DFT results

Cs2MgTe2 [P-4m2] | r2SCAN+rVV10 | incompressibility 21 GPa
CoPd5Te4 [I222] | DFT-r2SCAN | magnetic moment per atom 0.10 μB per atom
Ga2SnTe [R3m], (0001) surface | r2SCAN+rVV10 | surface energy σ 0.43 J m-2
YGe3N5 [P-6m2] | DFT-r2SCAN | density ρ 5.79 g/cm³ | energy above the lowest-energy combination of other phases 252 meV/atom | cohesive energy per atom 4.72 eV atom⁻¹
full-Heusler Co2FeGe | DFT-r2SCAN | heat of formation -0.20 eV atom⁻¹ [observed: formation enthalpy -46 kJ/mol, or -0.12 eV per atom (give or take 0.022, at 298 K, by direct synthesis calorimetry)]
Ti2V3H [I-4m2], (101)-oriented surface | DFT-r2SCAN | surface energy σ 2.12 J m-2
SrCuIn5 [I4mm] | DFT-r2SCAN | magnetic moment per atom 0.00 μB per atom
Y3MoN5 [Pnma] | DFT-HSE06 | calculated minimum vertical gap between the valence and conduction bands 2.29 eV | density ρ 5.29 g/cm³
FePtSi2 [Pmn2_1] | DFT-PBEsol | average volume per atom 13.1 Å³/atom
MnV4O5 [C2/m] | r2SCAN+U | average volume per atom 10.2 Å³/atom
Nd2Co3Ga [R-3m] | DFT-r2SCAN (remark: 4f moments left out) | magnetic moment per atom 0.67 μB per atom
MgCu2As2 [P-3m1] | r2SCAN+rVV10 | gravimetric O2 uptake in the first step 2.7 %
Ba4Hf3Ta8O23 [P-3m1] | DFT-r2SCAN | density ρ 9.57 g/cm³ | energy above the lowest-energy combination of other phases 51 meV/atom | cohesive energy per atom 7.24 eV atom⁻¹
ScPdAuGa [F-43m], (110)-oriented surface | DFT-r2SCAN | work function Φ 4.05 eV
Cr8Ru16CuAl7 [Fm-3m] | DFT-r2SCAN | heat of formation -0.28 eV atom⁻¹
hollandite titania [I4/m] | DD-r2SCANH | Eg^dir − Eg (DD-r2SCANH) 0.03 eV
Zr2Be2SiB [P-62m] | DFT-r2SCAN | average volume per atom 13.2 Å³/atom
Zr7B8N3 [R3m] | DFT-r2SCAN | shear modulus μ 208.4 GPa | Young's modulus 489 GPa
Ga2TaSe5 [C2] | r2SCAN+rVV10 | average volume per atom 24.3 Å³/atom
Be2AlGe2N5 [P2_1] | DFT-r2SCAN | heat of formation -0.87 eV atom⁻¹
SnGeO [C2/m] | r2SCAN+rVV10 | density ρ 6.03 g/cm³ | energy above the lowest-energy combination of other phases 81 meV/atom | cohesive energy per atom 4.35 eV atom⁻¹ | density of states at the Fermi energy 0.04 per eV per atom
La2FeRhTe6 [P21/c] | r2SCAN+rVV10 | density ρ 7.13 g/cm³ | energy above the lowest-energy combination of other phases 95 meV/atom | cohesive energy per atom 4.46 eV atom⁻¹ | density of states at the Fermi energy 0.16 per eV per atom
CoIr2 [P6_3mc] | DFT-r2SCAN | incompressibility 308 GPa
Sr3NiSi5 [P-62m] | DFT-r2SCAN | density ρ 3.83 g/cm³ | energy above the lowest-energy combination of other phases -36 meV/atom | density of states at the Fermi energy 0.37 per eV per atom